Benchmark for Nd7S6Cl9 (P2/c)

Volume: calculated: r²SCAN+rVV10 25.45 Å³/atom | experiment: 25.11 Å³/atom (diffraction)